{"formula": "ZrTiN2", "sg": "P4/mmm", "case": "-0.5% uniaxial strain along [001]", "xc": "DFT-PBE", "remark": "without LO-TO splitting", "top optical phonon [cm-1]": 563}
{"formula": "Hf5InN6", "sg": "C2/m", "xc": "MACE-MPA-0 (machine-learned potential)", "remark": "without LO-TO splitting", "top optical phonon [cm-1]": 404}
{"formula": "Ge", "xc": "DFT-PBEsol", "remark": "without LO-TO splitting", "top optical phonon [cm-1]": 288, "expt.": "highest zone-centre phonon 300.6 cm⁻¹ (diamond, Raman)"}
{"formula": "AgCuAl2Se4", "sg": "I-4", "xc": "MACE-MPA-0+D3(BJ) (machine-learned potential)", "remark": "without LO-TO splitting", "top optical phonon [cm-1]": 359}
{"formula": "SnGe2SiO8", "sg": "Pmmm", "xc": "DFT-PBE", "remark": "without LO-TO splitting", "top optical phonon [cm-1]": 832}
{"formula": "3C-SiC", "sg": "F-43m", "case": "+3% strain applied along the [110] axis", "xc": "DFT-PBE", "remark": "without LO-TO splitting", "top optical phonon [cm-1]": 776, "expt.": "unstrained SiC (3C (zinc blende), F-43m): highest zone-centre phonon 797.5 cm⁻¹ (292 K, FTIR reflectance)"}
{"formula": "Mg2AsI", "sg": "R3m", "case": "-1.5% biaxial strain in the (0001) plane", "xc": "DFT (LDA)", "remark": "without LO-TO splitting", "top optical phonon [cm-1]": 354}
{"formula": "La3PbN", "sg": "Pm-3m", "case": "1 GPa", "xc": "DFT (LDA)", "remark": "without LO-TO splitting", "top optical phonon [cm-1]": 346}
{"formula": "Ti2Nb2MoC5", "sg": "R-3m", "xc": "MACE-MPA-0 (machine-learned potential)", "remark": "without LO-TO splitting", "top optical phonon [cm-1]": 682}
{"formula": "KMgAs", "sg": "P4/nmm", "case": "-3% (100) biaxial strain", "xc": "PET-OMAD-S (machine-learned potential)", "remark": "without LO-TO splitting", "top optical phonon [cm-1]": 300}
{"formula": "ordered Mg0.5Cd0.5S", "sg": "R-3m", "case": "-2.4% strain along the [11-20] axis, no transverse cell relaxation", "xc": "DFT-PBE", "remark": "without LO-TO splitting", "top optical phonon [cm-1]": 282}
{"formula": "Co2NiCu", "sg": "I4/mmm", "xc": "DFT-PBE", "remark": "without LO-TO splitting", "top optical phonon [cm-1]": 263}
{"formula": "WNb", "sg": "Pm-3m", "case": "16 GPa", "xc": "PET-MAD-S 1.6 (machine-learned potential)", "remark": "without LO-TO splitting", "top optical phonon [cm-1]": 221}
{"formula": "Sr2TiGeO6", "sg": "Fm-3m", "xc": "MACE-MPA-0 (machine-learned potential)", "remark": "without LO-TO splitting", "top optical phonon [cm-1]": 765}
{"formula": "MoSi2-type Au2Al", "xc": "MACE-MPA-0 (machine-learned potential)", "remark": "without LO-TO splitting", "top optical phonon [cm-1]": 173}
{"formula": "InN", "case": "+0.5% (11-20) biaxial strain", "xc": "PW91", "remark": "without LO-TO splitting", "top optical phonon [cm-1]": 522, "expt.": "InN (F-43m): highest zone-centre phonon 457 cm⁻¹ (film, Raman scattering)"}
{"formula": "AlN", "sg": "P63/mmc", "case": "-0.75% strain applied along the [11-20] axis", "xc": "PBEsol+D3", "remark": "without LO-TO splitting", "top optical phonon [cm-1]": 798, "expt.": "AlN (F-43m): highest zone-centre phonon 646 cm⁻¹ (film, infrared spectroscopic ellipsometry)"}
{"formula": "SnSi2Ge3", "sg": "P3m1", "case": "+1% strain along the [0001] axis, no transverse cell relaxation", "xc": "GFN1-xTB (tight binding)", "remark": "without LO-TO splitting", "top optical phonon [cm-1]": 338}
{"formula": "SrCl2", "sg": "P42/mnm", "xc": "DFT-PBE", "remark": "without LO-TO splitting", "top optical phonon [cm-1]": 223}
{"formula": "AlB5As6", "sg": "Amm2", "xc": "GFN1-xTB (tight binding)", "remark": "without LO-TO splitting", "top optical phonon [cm-1]": 947}
{"formula": "CaZnO2", "sg": "C2/m", "xc": "rigid-ion Morse (force field)", "remark": "without LO-TO splitting", "top optical phonon [cm-1]": 642}
{"formula": "SnCd2ZnO4", "sg": "P3m1", "xc": "MACE-MPA-0 (machine-learned potential)", "remark": "without LO-TO splitting", "top optical phonon [cm-1]": 448}
{"formula": "ordered Ga0.75Al0.25As", "sg": "P-4m2", "xc": "DFT-PBEsol", "remark": "without LO-TO splitting", "top optical phonon [cm-1]": 375}
{"formula": "SnCdHgSe3", "sg": "P3m1", "xc": "PET-OMat-S (machine-learned potential)", "remark": "without LO-TO splitting", "top optical phonon [cm-1]": 164}
{"formula": "B6N5P", "sg": "R3", "case": "-3.6% (0001) biaxial strain", "xc": "DFT-PBEsol", "remark": "without LO-TO splitting", "top optical phonon [cm-1]": 1172}
{"formula": "CdSn2CuO4", "sg": "Imm2", "xc": "MACE-MPA-0 (machine-learned potential)", "remark": "doubtful: it relaxed to a cell whose proportions differ from the given one's by over 8%; without LO-TO splitting", "top optical phonon [cm-1]": 469}
{"formula": "ZrSe2", "sg": "P-3m1", "case": "constrained to the PtSe2 lattice", "xc": "PBE+D3(BJ)", "remark": "without LO-TO splitting", "top optical phonon [cm-1]": 257}
{"formula": "cristobalite-type BAsO4", "sg": "I-4", "xc": "PET-OMAD-S+D3(BJ) (machine-learned potential)", "remark": "without LO-TO splitting", "top optical phonon [cm-1]": 921}
{"formula": "β-GaSe", "case": "biaxially strained by -2.25% in the (0001) plane, cell otherwise fixed", "xc": "PET-MAD-S 1.6+D3(BJ) (machine-learned potential)", "remark": "without LO-TO splitting", "top optical phonon [cm-1]": 315, "expt.": "unstrained GaSe (hexagonal layered (beta), P63/mmc): highest zone-centre phonon 306.4 cm⁻¹ (single crystal, Raman scattering)"}
{"formula": "ordered NaI0.75Cl0.25", "sg": "Pm-3m", "xc": "DFT-PBE", "remark": "without LO-TO splitting", "top optical phonon [cm-1]": 140}
{"formula": "ordered Mg0.25Cd0.25Zn0.5Se", "sg": "Cm", "xc": "DFT-PBEsol", "remark": "without LO-TO splitting", "top optical phonon [cm-1]": 304}
{"formula": "HfMoN2", "sg": "P-3m1", "xc": "MACE-MPA-0 (machine-learned potential)", "remark": "without LO-TO splitting", "top optical phonon [cm-1]": 471}